Calculated properties

1. ordered Mg0.5Zn0.5S0.5Se0.25Te0.25 [P1]: DFT (PBE) hole eff. mass (directional harmonic avg.) 0.438 m_e
2. VPt3 [Pm-3m], -1.5% biaxial strain in the (111) plane, other dimensions held: WC total magnetic moment per atom 0.32 μB per atom [experimental value: unstrained VPt3 (Pm-3m): saturation moment per atom 0.025 μB (4.2 K, high-field magnetization to 150 kOe)]
3. AgCo2Rh [P3m1]: PET-OMat-S (machine-learned potential) frequency of the lowest Γ-point optical mode (negative values denote imaginary frequencies) 59.88 cm^-1
4. CrTiHfN3 [P3m1], +2% biaxial strain in the (0001) plane: SevenNet-0 (machine-learned potential) mean atomic volume 10.4 Å3/atom
5. wurtzite H4NF: DFT (PBE) (remark: without LO-TO splitting) highest Γ-point phonon frequency 3084 cm^-1 [experimental value: highest zone-centre phonon 2876 cm⁻¹ (powder, Raman spectroscopy)]
6. MnB2 (manganese diboride) [P6/mmm], (11-20)-plane biaxial strain: -3.6%: MACE-MPA-0 (machine-learned potential) (remark: not the ground state) frequency of the lowest Γ-point optical mode (negative values denote imaginary frequencies) 391.1 cm^-1
7. CoRu6Mo3 [P3m1], (0001)-plane biaxial strain: -0.75%: DFT (PBEsol) lattice strain perpendicular to the (0001) planes 0.513 %
8. NbScSe2Te2 [P-6m2]: PBE+D3(BJ) mean atomic volume 24.6 Å3/atom
9. ordered W0.5Mo0.5S2 [R3m]: r2SCAN meta-GGA calculated minimum vertical band gap 1.679 eV [experimental value: W0.5Mo0.5S2 (alloy, P63/mmc): smallest direct gap 1.92 eV (80 K, reflectance)]
10. Ag3NbS4 [P-43m]: MACE-MPA-0 (machine-learned potential) (remark: without LO-TO splitting) highest Γ-point phonon frequency 374 cm^-1
11. face-centered cubic antimony: PBE+SOC density of states N(E) averaged over approximately E_F ± 0.2 eV 0.665 states/eV per atom, average Fermi velocity 14.19 10⁵ m/s
12. ordered Mg0.5Cd0.5ScV [Cmmm], (001)-plane biaxial strain: +1.6%: DFT (PBE) density of states N(E) averaged over approximately E_F ± 0.2 eV 0.661 states/eV per atom, E_strain 1.905 meV/atom, mean biaxial stress (tension positive) 1.032 GPa
13. ZrHfSnSrO6 [R3m], (0001)-plane biaxial strain: -0.5%: DFT (PBE) mean atomic volume 14.6 Å3/atom
14. zinc-blende CdS [F-43m], +1.5% biaxial strain in the (111) plane, other dimensions held: DFT (PBE) E_strain 4.406 meV/atom, mean biaxial stress (tension positive) 1.747 GPa
15. AlN (aluminum nitride), (0001)-plane biaxial strain: +3.6%: r2SCAN meta-GGA (remark: without LO-TO splitting) highest Γ-point phonon frequency 716 cm^-1 [experimental value: AlN (F-43m): highest zone-centre phonon 646 cm⁻¹ (film, infrared spectroscopic ellipsometry)]
16. AlGaO3 [I4/mcm]: DFT (PBEsol) density 5.121 g/cm3, mean distance to the closest neighbouring atom 1.883 Å, length of lattice vector a 5.259 Å, cell parameter along the c axis 6.786 Å, mean bond length between the Ga site and its 8 nearest neighbours 2.355 Å